Calculated properties

Task: estimate the HISS result for a two-dimensional crystal of TaSeTe (space group P3m1) (1 layer).
Answer: average DOS within approximately ±0.2 eV of the Fermi level 0.579 states/eV per atom

Task: estimate the HSE result for the (110) Sc₃AuAl₂ surface (space group P4/mmm) (12.0 Å film).
Answer: average DOS within approximately ±0.2 eV of the Fermi level 0.468 states/eV per atom

Q: What does SCAN+rVV10 give for a bromine dopant on a sulfur site (3-fold site) in Ag₂Cr₂SiS₆ (space group C2/m) (1 in 18) (remark: not the ground state)?
A: The total magnetic moment per cell is 17 Bohr magnetons and the maximum site-projected spin moment is 2.845 Bohr magnetons.

Q: What does MACE-MPA-0+D3(BJ) (machine-learned potential) give for Zn substituting for Cd in Ag2CdSiSe4 (space group I-42m) (1 in 4)?
A: The substitutional energy is 0.03 eV.

Q: What does r²SCAN give for MgYPt₂Si₂ (space group P3̄m1)?
A: The average DOS within approximately ±0.2 eV of the Fermi level is 0.351 states/eV per atom.

Q: What does BEEF-vdW give for In2SbSe (space group C2/m)?
A: The average DOS within approximately ±0.4 eV of the Fermi level is 0.374 states/eV per atom.

Q: What does r²SCAN+SOC give for an aluminum dopant on a germanium site (5-fold site) in Ni₂ZrGe₂ (space group P4/nmm) (1 in 16)?
A: The average DOS within approximately ±0.4 eV of the Fermi level is 0.511 states/eV per atom.

Task: estimate the GGA-PBEsol result for a neutral O vacancy (site 1 of 3) in Sr2CaNbO6 (space group P21/c) (40-atom cell).
Answer: average DOS within approximately ±0.4 eV of the Fermi level 0.747 states/eV per atom

Q: What does DFT-LDA give for Ga₂Al₅SiP₂Sb₆ (space group Cm) (middle pair) (remark: doubtful: it includes the strain energy of another functional's geometry)?
A: The pair interaction energy E_int (negative values indicate attraction) is -0.012 eV.

Q: What does GGA-PBEsol give for the (110) Ti₈Ir₂Ga surface (space group C2/m) (8.2 Å film)?
A: The average DOS within approximately ±0.2 eV of the Fermi level is 1.165 states/eV per atom.

Q: What does r²SCAN+D3(BJ) give for the (110) surface of ScPdIn2 (space group C2/m) (4.5 Å film)?
A: The work function Φ is 4.02 eV.

Task: estimate the r²SCAN result for the (010) Cd₂ZnWO₆ surface (space group P2₁/c) (8.2 Å film).
Answer: IP 6.40 eV

Task: estimate the r²SCAN result for the (11-20) surface of NiB4 (space group R-3m) (8.7 Å film).
Answer: avg. NN distance rNN 1.728 Å, z_max − z_min of the slab's atomic positions 7.122 Å and shortest interatomic distance d_min 1.617 Å

Task: estimate the LAK result for a silver dopant on a germanium site in chalcopyrite MgGeP₂ (25% Ag).
Answer: calculated largest eigenvalue gap in the neighborhood of the Fermi level 1.134 eV and calculated energy separation between the highest filled and lowest empty states 0.000 eV
As measured, undoped MgGeP2 (sphalerite, F-43m) has a band gap of 2.0 eV.

Task: estimate the HSE12s result for the (101̄1) AlB2-type TiB₂ surface (space group P6/mmm) (8.1 Å film).
Answer: calculated bandgap energy 0.00 eV
In the lab, bulk TiB2 (P6/mmm) shows a band gap of 0 eV (a metal, no gap).

Task: estimate the r²SCAN result for a phosphorus dopant on a sulfur site in Ta₂NbIn₂S₆ (space group C2) (1 in 18) (remark: doubtful: it includes the strain energy of another functional's geometry).
Answer: substitutional energy 1.59 eV

Q: What does r²SCAN+SOC give for a neutral scandium vacancy in Sc₃Zr₃FeBi₂ (space group P6̄2m) (27-atom cell)?
A: The average DOS within approximately ±0.4 eV of the Fermi level is 0.942 states/eV per atom.

Task: estimate the HSE result for CdHgZnSe₃ (space group Cm).
Answer: shortest interatomic distance d_min 2.466 Å

Q: What does GGA-PBEsol give for Sn2GeSiO8 (space group Imm2)?
A: The bulk modulus is 208 GPa.

Q: What does r²SCAN+D4 give for the (010) RaMg₂S₃ surface (space group Immm) (7.8 Å film)?
A: The electron affinity χ is 2.36 eV.

Q: What does BLYP give for Ni3C (space group R-3c)?
A: The average DOS within approximately ±0.4 eV of the Fermi level is 0.602 states/eV per atom.

Q: What does GGA-PBEsol give for FeSc₂Si₂ (space group Immm)?
A: The mean atomic volume is 15.6 Å^3/atom.

Task: estimate the r²SCAN+SOC result for Bi substituting for Nb (site 2 of 3) in TaNb3N4 (space group Amm2) (1 in 9).
Answer: calculated energy separation between the highest filled and lowest empty states 0.000 eV

Task: estimate the HSEsol result for the (10-10) surface of Cu11Al (space group P-62m) (7.6 Å film).
Answer: work function Φ 4.38 eV

Q: What does GGA-PBEsol give for Sc4AsP2Se (space group P4/mmm)?
A: The isotropic aggregate VP is 6.550 km s⁻¹, the polycrystalline transverse sound velocity is 3.868 km s⁻¹ and the θD from elastic constants is 479.5 K.

Task: estimate the optB88-vdW result for a potassium dopant on a strontium site in SrLaAuSTe₂ (space group Cmcm) (1 in 6) (remark: doubtful: the cells may differ in a second way, such as a distortion that only some of them made, so their differences needn't come from the stated change).
Answer: calculated largest eigenvalue gap in the neighborhood of the Fermi level 1.034 eV and calculated energy separation between the highest filled and lowest empty states 0.000 eV

Q: What does MGGAC give for a neutral interstitial argon atom in MgMoF₆ (space group R3̄) (32-atom cell)?
A: The average DOS within approximately ±0.4 eV of the Fermi level is 0.196 states/eV per atom, the spin polarization around the Fermi energy is 100 %, the total magnetic moment per cell is 8 Bohr magnetons and the maximum site-projected spin moment is 1.758 Bohr magnetons.

Task: estimate the HISS result for Sc₂AlN₃ (space group Pmmn).
Answer: calculated largest eigenvalue gap in the neighborhood of the Fermi level 2.031 eV and calculated energy separation between the highest filled and lowest empty states 2.031 eV

Task: estimate the HISS result for the (100) surface of Cd5SSe4 (space group I-4m2) (8.5 Å film).
Answer: electron affinity χ 3.98 eV

Q: What does GGA-PBEsol give for A15 Mo₃Sn?
A: The average DOS within approximately ±0.4 eV of the Fermi level is 0.569 states/eV per atom.

Task: estimate the HSE12s result for the (010) surface of CuSnSbSe3 (space group P21/m) (6.0 Å film).
Answer: calculated direct band gap 1.379 eV

Q: What does DFT-LDA give for a copper dopant on a zinc site in Zn₄B₆O₁₃ (space group I4̄3m) (1 in 8)?
A: The calculated largest eigenvalue gap in the neighborhood of the Fermi level is 2.713 eV and the calculated energy separation between the highest filled and lowest empty states is 0.000 eV.
Experimentally, undoped Zn4B6O13 (I-43m) has a band gap of 5.71 eV (UV cutoff edge in transmission).